{"compound": "Li4GeS4 (lithium thiogermanate)", "space_group": "P42/nmc, no. 137", "method": "r2SCAN meta-GGA", "average volume per atom [Å³ per atom]": 19.8, "expt.": "Li4GeS4 (Pnma): volume 18.59 Å³/atom (diffraction)"}
{"compound": "LuNiAl2", "space_group": "Cmcm", "method": "GGA-PBE", "average volume per atom [Å³ per atom]": 17.1}
{"compound": "La2ThAl3", "space_group": "Cmcm", "method": "r2SCAN meta-GGA", "average volume per atom [Å³ per atom]": 28.9}
{"compound": "CaPt4Ga2", "space_group": "I4/mcm, no. 140", "system": "nonmagnetic calculation", "method": "r2SCAN meta-GGA", "average volume per atom [Å³ per atom]": 17.8}
{"compound": "double perovskite Sr2InTaO6", "method": "GGA-PBE", "average volume per atom [Å³ per atom]": 13.8, "expt.": "volume 13.35 Å³/atom (diffraction)"}
{"compound": "CaGa2Te4", "space_group": "P4/nbm, no. 125", "method": "r2SCAN+rVV10", "average volume per atom [Å³ per atom]": 30.9}
{"compound": "ZrTiRe2", "space_group": "Fm-3m, no. 225", "method": "r2SCAN meta-GGA", "average volume per atom [Å³ per atom]": 16.4}
{"compound": "RbAgHgTe2", "space_group": "I-4m2", "method": "r2SCAN meta-GGA", "average volume per atom [Å³ per atom]": 32.7}
{"compound": "Ti2Fe4SnSb", "space_group": "R-3m", "method": "r2SCAN meta-GGA", "average volume per atom [Å³ per atom]": 14.1}
{"compound": "MnFe2ReO6", "space_group": "R3, no. 146", "method": "r2SCAN+U", "average volume per atom [Å³ per atom]": 10.8}
{"compound": "RbCuS", "space_group": "Cmcm, no. 63", "method": "GGA-PBE", "average volume per atom [Å³ per atom]": 35.2}
{"compound": "LiBaVS4", "space_group": "I-4", "method": "GGA-PBE", "average volume per atom [Å³ per atom]": 26.2}
{"compound": "FeThI5Br", "space_group": "P1, no. 1", "method": "r2SCAN+U+rVV10", "average volume per atom [Å³ per atom]": 42.0}
{"compound": "K4CrSe2Cl3", "space_group": "R-3m", "method": "r2SCAN meta-GGA", "average volume per atom [Å³ per atom]": 27.1}
{"compound": "Ba3Cd2As4", "space_group": "C2/m, no. 12", "method": "r2SCAN meta-GGA", "average volume per atom [Å³ per atom]": 30.0, "expt.": "volume 29.56 Å³/atom (296 K, diffraction)"}
{"compound": "Ti2Co", "space_group": "I4/mmm, no. 139", "method": "GGA-PBE", "average volume per atom [Å³ per atom]": 14.4, "expt.": "Ti2Co (Fd-3m): volume 12.70 Å³/atom (diffraction)"}
{"compound": "NaLiAg2S2", "space_group": "P-4m2, no. 115", "method": "r2SCAN+rVV10", "average volume per atom [Å³ per atom]": 18.9}
{"compound": "UHf2ZrN4", "space_group": "P-6m2, no. 187", "method": "r2SCAN meta-GGA", "average volume per atom [Å³ per atom]": 12.5}
{"compound": "GdHg6Sn", "space_group": "Fm-3m, no. 225", "method": "r2SCAN meta-GGA", "average volume per atom [Å³ per atom]": 24.9}
{"compound": "K2AgP", "space_group": "Cmcm, no. 63", "method": "GGA-PBE", "average volume per atom [Å³ per atom]": 29.0, "expt.": "volume 28.14 Å³/atom (diffraction)"}
{"compound": "InTe2", "space_group": "P-3m1", "method": "r2SCAN+rVV10", "average volume per atom [Å³ per atom]": 30.1}
{"compound": "Hg2B2O5", "space_group": "P21/m", "method": "r2SCAN+rVV10", "average volume per atom [Å³ per atom]": 13.5}
{"compound": "Li2MnReO6", "space_group": "R3, no. 146", "method": "r2SCAN meta-GGA", "average volume per atom [Å³ per atom]": 9.8}
{"compound": "RbTlMo2O8", "space_group": "P-3", "method": "r2SCAN meta-GGA", "average volume per atom [Å³ per atom]": 18.7}